HgAl2F6 [Fd-3m] | r²SCAN | computed band gap 4.62 eV
Ag2 Ca1 O4 Zr1 [No. 13] | r²SCAN | net moment 0.00 μB/atom
Ga2 Pt3 Si4 [No. 44] | r²SCAN | shear modulus 32 GPa | Young's modulus 91 GPa
TlAg3Al4O12 [Im-3] | r²SCAN | bulk modulus 215 GPa
Ge2 Li1 P3 Si1 [No. 26] | r²SCAN | volume 20.1 Å³/atom
Cs1 Lu1 Te2 [No. 194] | r2SCAN+rVV10 | density 6.26 g/cm³ | energy above competing phases -75 meV/atom | cohesive energy 4.17 eV/atom
alpha-Y2Si2O7 [No. 2] | GGA-PBEsol | net moment 0.00 μB/atom
Be2 C1 N4 Si1 [No. 82] | HSE | volume 7.2 Å³/atom
Al1 Si1 Ti1 [No. 43] | r²SCAN | net moment 0.00 μB/atom
In2 Na3 O12 P3 [No. 15] | r²SCAN | volume 12.0 Å³/atom
α-quartz SiO2 | GGA-PBEsol | computed least direct gap 6.01 eV; vs expt.: SiO2 (P42/mnm): optical gap = 8.75 eV (single crystal, 290 K, optical absorption threshold)
Ti3Ta3C5 [Cm], dilute Cu solute | r²SCAN | heat of solution of Cu 3.41 eV | heat of solution of Cu at saturation 3.41 eV | change of volume by one atom of Cu -1.1 Å³ | excess of the heat at saturation over that from the element 0.00 eV